Computed values

## Fe2PtPd (Pmmm), (110) surface, 4.3 Å film
GGA-PBEsol results
remark: doubtful: differences from other cells or methods may come from unequal k-meshes, smearings or other settings
highest spin moment of any atom: 3.008 μ_B

## trigonal CrMo3C2N2 (No. 164)
MACE-MPA-0 (machine-learned potential) results
remark: without LO-TO splitting
ω_max(Γ): 611 cm⁻¹

## GaAlN2 (P3m1), (11-20) surface, 9.5 Å film
r²SCAN+rVV10 results
EA: 3.5 eV

## scheelite CaWO4, (001) face, 8.6 Å film
PET-MAD-S 1.6 (machine-learned potential) results
surface energy per unit area: 0.6 J/m²

## monoclinic Sn2ZnO3 (No. 12), (100) face, 4.4 Å film
HSE06@PBE results
EA: 3.6 eV

## wurtzite HgTe, (10-10) face, 4.0 Å film
r²SCAN+D4 results
EA: 3.9 eV
measured: HgTe (F-43m): electron affinity = 5.5 eV

## alpha-LiGaO2 (No. 166), (11-20) face, 4.3 Å film
GGA-PBE results
EA: 3.3 eV

## rock-salt LaS (Fm-3m)
r²SCAN+D3(BJ) results
cell volume per atom: 25 Å3/atom
measured: volume = 24.24 Å³/atom (diffraction)

## tetragonal ordered W0.5Mo0.5Ge0.5Si1.5 (No. 99), (110) face, 4.6 Å film
GGA-PBE results
surface energy per unit area: 2.0 J/m²

## monoclinic In3Ga3Se4Te2 (No. 8), isolated sheet, 1 layer
LDA results
remark: doubtful
EA: 4.4 eV

## gamma′-TaCo3
GGA-PBEsol results
E_form: -0.3 eV/atom

## tetragonal Sc3InAl2N6 (No. 99)
GGA-PBE results
lattice parameter a: 3.153 Å
c-axis lattice parameter: 13.17 Å